Calculated properties

At the DFT (PBEsol) level, B₂CS (I-42d, no. 122) shows a calculated band gap of 1.17 eV.
According to hybrid DFT (HSE06), V₂RhGa (P4/mmm, no. 123) has a calculated band gap of 0.00 eV.
According to DFT (LDA), YIr (P63/mmc) has a calculated band gap of 0.00 eV.
According to TPSSh, BeCdO2 (I-42d) (at 6 GPa) has a calculated band gap of 2.40 eV.
According to HISS, SrAgSi₃ (Fmm2, no. 42) has a calculated band gap of 0.00 eV.
According to hybrid DFT (HSE06), Pd₆Ag₂B (Fm-3m, no. 225) has a calculated band gap of 0.00 eV.
At the hybrid DFT (HSE06) level, MgZr₃N (Pmmm, no. 47) (-3.6% [100] uniaxial strain, lateral dimensions fixed) shows a calculated band gap of 0.00 eV.
According to hybrid DFT (HSE06), KBiS₂ (R3m, no. 160) has a calculated band gap of 2.02 eV. In the lab, KBiS2 (R-3m) shows a band gap of 1.55 eV (powder, diffuse reflectance).